Benchmark for NdAuSb (P63/mmc)

Volume: calculated: DFT-PBE 26.18 Å³/atom; DFT-r2SCAN 25.92 Å³/atom | lab: 24.94 Å³/atom (295 K, diffraction)